First-principles data

- perovskite BaSnO$_3$: GGA-PBEsol aggregate compressional wave velocity V$_P$ 6.246 km/s, shear sound speed (polycrystalline) 3.682 km/s, Debye characteristic temperature from elastic data 502.3 K [experimental value: longitudinal speed of sound 6373 m/s (ceramic, 95% dense, ultrasonic pulse-echo), transverse speed of sound 3.81 km/s (at 95% of the theoretical density, at room temperature, by ultrasonic pulse-echo, on a sintered polycrystal), Debye temperature 497 K (cubic, single crystal, calorimetric)]